Calculated properties

We ran r2SCAN+U on CeAgP4O12 (space group P21/c) and found that its elastic constant (C46) is -1.7 GPa.
When La3Ir2Cu2Ge4 (space group Immm, No. 71) is calculated with DFT (r2SCAN), the absorption of a small sphere in water (400 to 700 nm) is 16 μm²/μm³ and the absorption of a small sphere in water (700 to 1350 nm) is 5.8 μm²/μm³.
We ran DFT (r2SCAN) on SrRuIrSn2 (space group P4/nmm) and found that its permittivity at 633 nm (ε1) is -6.9 and its permittivity at 633 nm (ε2) is 19.
When Ni3Fe4(PO4)6 (space group P-1, No. 2) is calculated with r2SCAN+U, the hole mass (at 14° from a) is 9.8 m_e, the hole mass (at 12° from the normal to the ab plane) is 15 m_e and the hole mass (at 20° from b) is 18 m_e.
We ran DFT (r2SCAN) on Ca3Cu2Ag4 (space group C2/m, No. 12) and found that its unscreened plasma energy of free electrons is 5.01 eV, its least unscreened plasma energy over polarisations is 3.83 eV, its lowest plasmon is 8.44 eV, its plasmonic quality −ε1/ε2 at 633 nm is 0.73, its sunlight absorbed by an opaque piece is 31 % and its daylight through a 10 nm film is 34 %.
When C6H6N4 (space group P21/c, No. 14) is calculated with r2SCAN+rVV10, the gap slope with pressure is -149 meV/GPa, the calculated gap slope with log volume is 1.68 eV, the calculated least direct gap slope with log volume is 1.50 eV and the hydrostatic bulk modulus is 11.3 GPa.
We ran r2SCAN+rVV10 on BC20BrF14 (space group P-1, No. 2) and found that its energy of formation is -0.69 eV per atom.
We ran DFT (r2SCAN) on L21 Ni2TiIn and found that its wavelength (dip in reflectance) is 520 nm and its reflectance (dip in reflectance) is 44 %.
When CaAuZn2Si (space group I4mm) is calculated with DFT (r2SCAN), the reflectance (450 nm) is 56 %, the reflectance (550 nm) is 52 %, the reflectance (633 nm) is 46 % and the reflectance (650 nm) is 44 %.
We ran DFT (r2SCAN) on CaLaMg2In2 (space group P-3m1, No. 164) and found that its volume is 27.9 Å³ per atom.
We ran DFT (r2SCAN) on Y2PdZn7 (space group P-4m2, No. 115) and found that its plasma frequency is 5.53 eV, its rms Fermi velocity is 6.49 ×10⁵ m/s, its resistivity times mean free path is 10.8 ×10⁻¹⁶ Ω m², its lowest plasma frequency is 4.58 eV, its highest plasma frequency is 5.94 eV and its resistivity times mean free path along best axis is 9.20 ×10⁻¹⁶ Ω m².
We ran r2SCAN+rVV10 on C6H8CdCl2N2 (space group P21/m, No. 11) and found that its electrons per atom (filled shells, N 2p) is 4.1, its band centre from the valence band top (filled shells, N 2p) is -6.20 eV, its electrons per atom (filled shells, H 1s) is 0.6, its band centre from the valence band top (filled shells, H 1s) is -6.50 eV, its electrons per atom (filled shells, Cd 4d) is 10 and its band centre from the valence band top (filled shells, Cd 4d) is -7.46 eV.
When Li2Sr3Mg2Bi4 (space group P-3m1, No. 164) is calculated with r2SCAN shifted to the HSE06 gap + SOC, the calculated onset above band gap is 0.21 eV, the onset of direct absorption at 10 per μm is 1.80 eV, the direct absorption at 589 nm is 23 per μm and the efficiency of an ideal solar cell 0.5 μm thick by direct absorption is 14.3 %.
We ran r2SCAN+rVV10 on C7H4OBr2 (space group P21/m, No. 11) and found that its volume is 12.5 Å³ per atom. As measured, it has a volume of 12.96 Å³/atom (123 K, diffraction).
We ran DFT (r2SCAN) on Mg5Ir3 (space group Cmmm, No. 65) and found that its unscreened plasma energy of free electrons is 4.53 eV, its least unscreened plasma energy over polarisations is 3.19 eV, its lowest plasmon is 14.79 eV, its plasmonic quality −ε1/ε2 at 633 nm is 0.53, its sunlight absorbed by an opaque piece is 34 % and its daylight through a 10 nm film is 25 %.
We ran hybrid DFT (HSE06) on SrHgCl6 (space group P-1, No. 2) and found that its calculated least direct gap is 3.24 eV, its calculated band gap with spin-orbit coupling is 3.12 eV and its calculated least direct gap with spin-orbit coupling is 3.19 eV.